Crystal, Space group, Case, lab value, Functional, Remark, Result
zinc-blende BP, -, -, volume 11.68 Å³/atom (diffraction), GFN1-xTB (tight binding), -, mean atomic volume 12.0 Å3/atom
rock-salt RbBr, -, -, band gap 7.2 eV, HSE, -, theoretical band gap 5.56 eV
tetragonal ZrO₂, -, "(001) in-plane biaxial strain of +2.4%, no out-of-plane cell relaxation", "unstrained ZrO2 (tetragonal, P42/nmc): highest zone-centre phonon 648 cm⁻¹ (powder, Raman spectroscopy)", CHGNet 0.3.0 (machine-learned potential), without LO-TO splitting, highest Γ-point phonon frequency 595 cm^-1
NaWO₃, Pm3̄m, -, -, r²SCAN, -, ΔEf -2.28 eV/atom
FeAu₇, I4/mmm, "under uniaxial strain of +2% in the [110] direction, other dimensions fixed", -, GGA-PBEsol, -, density of states N(E) averaged over approximately EF ± 0.4 eV 0.731 states/eV per atom; maximum atom-resolved spin moment 3.155 Bohr magnetons; E_strain 3.929 meV/atom; applied uniaxial stress (σ > 0 for tension) 3.495 GPa
BiI₃, -, atomically thin sheet, -, LAK, -, electron affinity 3.90 eV
ZrSSe, -, atomically thin sheet, -, HSE, doubtful, valence band maximum below the vacuum level 6.15 eV
GeSi7, R3, "+2.4% biaxial strain in the (0001) plane, other dimensions held", -, r²SCAN, -, E_strain 14.04 meV/atom; mean biaxial stress (tension positive) 4.786 GPa
CsCl-type InY, -, -, -, GGA-PBEsol, -, theoretical band gap 0.00 eV
CuPt-ordered InGaP2, R3m, "+2% biaxial strain in the (0001) plane, other dimensions held", -, GFN1-xTB (tight binding), -, E_strain 9.427 meV/atom; mean biaxial stress (tension positive) 2.987 GPa
FeCoNi, P3m1, -, -, MEAM (force field), -, mean atomic volume 11.3 Å3/atom
ordered Ge₀.₂Si₀.₈C, I4̄, -, -, GGA-PBEsol, -, mean atomic volume 10.6 Å3/atom
WTiS₃Se, P3m1, at 6 GPa, -, rev-vdW-DF2, -, density of states N(E) averaged over approximately EF ± 0.2 eV 0.290 states/eV per atom
CuFeOS, Pm, -, -, GGA-PBEsol, -, average distance from the Fe site to the atoms in its nearest-neighbour shell 2.190 Å
W2TeO9, Cmmm, -1.2% uniaxial strain along [100], -, GGA-PBE, -, E_strain 2.411 meV/atom; applied uniaxial stress (σ > 0 for tension) -4.316 GPa
Ge₂Sb₂S₅, -, atomically thin sheet, -, HSE, -, theoretical minimum vertical band gap 0.995 eV